When unstrained Pb3O4 (P42/mbc) is measured, the band gap is 2.1 eV (powder, optical).
Task: estimate the HSE12s result for Pb3O4 (Pbam) (+0.5% biaxial strain in the (001) plane).
Answer: calculated bandgap energy 2.09 eV

Task: estimate the HSE06+D3(BJ) result for InGaAlSe3 (Cm) (on the lattice of InGaAlTe3).
Answer: calculated bandgap energy 1.50 eV

Task: estimate the DFT (PBEsol) result for Rb4CdAs2 (#166) (in the unit cell of K4CdAs2).
Answer: calculated bandgap energy 0.64 eV

Task: estimate the mBEEF result for BaNa2GeSSe3 (Cmc21).
Answer: calculated bandgap energy 2.45 eV

Q: What does DFT-LDA give for Ti2Co3Cu (R-3m)?
A: The calculated bandgap energy is 0.00 eV.

Q: What does HISS give for MnWCo3 (Cc)?
A: The calculated bandgap energy is 0.00 eV.

Q: What does PBE0 give for CSe2 (#136) (optimized at 4 GPa from an initial P42/mnm cell)?
A: The calculated bandgap energy is 2.53 eV.

Task: estimate the DFT (PBEsol) result for an atomically thin sheet of InSbSiTe4 (in the unit cell of InSbGeTe4).
Answer: calculated bandgap energy 0.18 eV